DFT results

Sc3SiSe2 (Immm); DFT-r2SCAN; bulk modulus 84 GPa
Ir5 Pd1 V2 (Amm2, #38); DFT-r2SCAN; formation energy -0.45 eV per atom
Mn1 Sc1 Se3 (R-3, #148); DFT-r2SCAN; net magnetic moment 0.80 μB per atom
Sr3In2Ga9 (Immm); DFT-r2SCAN; reflectance (450 nm) 65 %; reflectance (550 nm) 62 %; reflectance (633 nm) 61 %; reflectance (650 nm) 60 %
AgPtSbS3 (P212121); DFT-r2SCAN; bulk over shear modulus 2.65; longitudinal sound speed 2.63 km/s; transverse sound speed 1.32 km/s; mean sound speed 1.48 km/s; Debye temperature 157 K; minimum lattice thermal conductivity 0.37 W/(m K)
ScPaBr6 (C2/m); r2SCAN+rVV10; hole mass (along [101]) 0.71 m_e; hole mass (along b) 16 m_e; hole mass (along [10−1]) 45 m_e
Hf2MoIn (P4/mmm); DFT-r2SCAN; shear modulus 60.7 GPa; Young's modulus 158 GPa; Poisson ratio 0.30; density 11.8 g/cm³; hydrostatic bulk modulus 131 GPa; universal anisotropy index 0.21
Bi1 Ca2 O5 Zn1 (Cmc2<sub>1</sub>, #36); DFT-r2SCAN; volume 13.8 Å³ per atom
KNaCa2Br6 (R3); r2SCAN+rVV10; energy above hull 31 meV/atom; cohesive energy 3.66 eV/atom; density 3.18 g/cm³
hexagonal FeGe; DFT-HSE06; calculated band gap 0.00 eV [experiment: band gap = 0 eV (hexagonal kagome (CoSn type), metallic, no gap)]
Al1 Li1 Sb2 Sr1 (P3m1, #156); r2SCAN+rVV10; distance to the next valence band 0.00 eV
Cu2 O4 Zn1 (P-1, #2); r2SCAN shifted to the HSE06 gap; refractive index at long wavelengths 2.86; electronic permittivity 8.20; refractive index at 589 nm 3.59; birefringence at long wavelengths 0.626; birefringence at 589 nm 0.747; onset of direct absorption at 1 per μm 2.02 eV